First-principles data

formula  symmetry  theory  result  experimental value
zinc-blende SiGe  -  GW (G₀W₀@PBE)  calculated Eg 1.02 eV  Si0.5Ge0.5 (alloy, amorphous): optical gap = 1.45 eV (film, hydrogenated a-Si,Ge:H, about 50 at.% Ge, glow discharge, Tauc plot)
ThSi2  I4/mmm  r2SCAN+SOC  mean atomic volume 20.5 Å³ per atom  ThSi2 (P6/mmm): volume = 19.35 Å³/atom (diffraction)